DFT results

## LaBO3 (lanthanum orthoborate) in #62
hybrid DFT (HSE06) results
magnetic moment: 0.00 μB/atom

## NiPdGe in P4/nmm
derived from the RPA on a second structure type (on r²SCAN's orbitals) results
absolute value of the energy difference ΔE with respect to the half-Heusler (C1_b) polymorph in the random-phase approximation: 239 meV per atom

## Ge1 Mg1 Na2 O4 in #7
derived from the RPA on the volume (on PBEsol's orbitals) results
RPA mass density: 3.204 g/cm^3

## Cu1 Hf1 K1 S3 in #63
DFT (r2SCAN) results
ΔE_rxn for S(s) loss: 1.73 eV per S atom
weight loss as sulfur in the first decomposition step: 4.2 %

## Ce1 H4 Mn1 in #63
hybrid DFT (HSE06) results
calculated band gap Eg: 2.52 eV

## MgCN2 (magnesium carbodiimide) in #166
hybrid DFT (HSE06) results
calculated minimum direct band gap: 5.94 eV

## Al4V2O9 in P-3c1
r²SCAN+U results
volume per atom: 9.1 Å3/atom

## Ag1 F6 Nb1 in #132
r²SCAN+rVV10 results
volume per atom: 14.2 Å3/atom

## C2 Si1 V5 in #63
DFT (r2SCAN) results
shear modulus μ: 143 GPa
elastic modulus: 355 GPa

## Au8 Sr3 in #71
r²SCAN, harmonic results
r2SCAN frequency of the lowest optical mode at Γ (negative values denote imaginary frequencies): 21 1/cm
largest vibrational wavenumber at the Brillouin-zone centre (r2SCAN, LO shift omitted): 145 1/cm
minimum r2SCAN phonon frequency at cell-doubling zone-boundary points (negative if imaginary): 11 1/cm
softest unstable phonon frequency calculated with the r2SCAN functional (negative, or 0 if there is none): 0 1/cm
maximum phonon frequency (r2SCAN): 152 1/cm
mean vibrational frequency from the r²SCAN functional: 81 1/cm

## ordered Mg0.25Zn0.75Se in #121
HSEsol results
volume per atom: 23.2 Å3/atom

## LaCo2Ga in Pmma
DFT (PBEsol) results
bulk modulus B: 87 GPa

## H5As3O10 (triarsenic acid) in #2
r²SCAN+rVV10 results
bulk modulus B: 32 GPa

## A15 V3Pd in #223
DFT (r2SCAN) results
largest atomic magnetic moment: 0.91 μ_B
saturation magnetization: 0.00 T
spin polarization ratio at the Fermi energy (absolute value): 0.00 %
energy gain of the FM state over the most stable alternative spin configuration: -35.9 meV per magnetic atom

## Fe10AlB3 in Fm-3m
DFT (r2SCAN) results
largest atomic magnetic moment: 2.58 μ_B
saturation magnetization: 1.81 T
spin polarization ratio at the Fermi energy (absolute value): 30 %
energy gain of the FM state over the most stable alternative spin configuration: 181 meV per magnetic atom

## Ca1 O5 V3 in #11
r²SCAN+U results
calculated minimum direct band gap: 0.41 eV

## Be1 Cd1 O2 in #122
G₀W₀@r²SCAN results
calculated Eg,dir − Eg (G0W0, no excitonic effects): 0.11 eV

## spinel zinc indate in #227
DFT (r2SCAN) results
density: 6.71 g/cm^3
ΔE vs. competing phases: 33 meV per atom
E_coh: 4.28 eV/atom

## Au1 O2 Sr1 in #12
AFQMC on cohesion (with the RPA's size correction) results
auxiliary-field QMC cohesive energy E_coh: 4.33 eV/atom
proportion of the cohesion energy arising from correlation effects: 51 %

## Fe1 Ni1 O5 P1 in #62
hybrid DFT (HSE06) results
calculated minimum direct band gap: 3.56 eV

## Al2 Fe3 Si4 in #63, (114) surface, nonmagnetic calculation
DFT (r2SCAN) results
work function Φ: 4.71 eV

## Ag3TaSe4 in P-43m
r²SCAN+rVV10 results
volume per atom: 29.1 Å3/atom

## Cd4 S1 Se1 Te2 in #121
GW (G₀W₀@r²SCAN) results
calculated band gap Eg: 1.55 eV

## tetragonal beta-bismuth sesquioxide
r²SCAN+rVV10 results
magnetic moment: 0.00 μB/atom

## Mg3N2 in P-3m1
AFQMC on cohesion (with the RPA's size correction) results
auxiliary-field QMC cohesive energy E_coh: 3.669 eV/atom
proportion of the cohesion energy arising from correlation effects: 46 %
expt.: Mg3N2 (Ia-3): cohesive energy = 442.96 kcal/mol (enthalpy of atomisation at 298.15 K)

## N4 Sc1 Ti3 in #65
DFT (r2SCAN) results
shear modulus μ: 194 GPa
elastic modulus: 472 GPa

## Ba1 Cr1 N2 in #64
DFT (r2SCAN) results
formation energy per atom: -0.97 eV/atom

## Rh4Zn3As in Im-3m
r²SCAN+rVV10 results
volume per atom: 13.3 Å3/atom

## ordered Cd0.8Zn0.2Se in #36, (310) surface
r²SCAN+rVV10 results
surface formation energy: 0.45 J/m2

## B2 K2 S7 in #15
DFT (r2SCAN) results
volume per atom: 23.0 Å3/atom
expt.: volume = 22.50 Å³/atom (diffraction)

## Ir3 Zr5 in #193, (10-12) surface
DFT (r2SCAN) results
surface formation energy: 1.70 J/m2

## anti-Ruddlesden–Popper Ca4As2O in I4/mmm
hybrid DFT (HSE06) results
calculated band gap Eg: 1.93 eV